formula	space group	experiment	functional	result
AlBBeO7Y2	P21	-	r2SCAN	modulus of rigidity (G) 95 GPa; E 241 GPa
Y4PtCu3	Pmm2	-	r2SCAN	average volume per atom 21.8 Å3/atom
chalcopyrite AgAlTe2	-	band gap = 2.27 eV (chalcopyrite, 300 K), band gap = 2.35 eV	QSGW with the vertex	bandgap E_g (QSGW + vertex) 2.64 eV; lowest direct QP bandgap (QSGW incl. vertex correction) 2.64 eV
BaSb2Sn	P21/m	-	r²SCAN+rVV10	modulus of rigidity (G) 22 GPa; E 56 GPa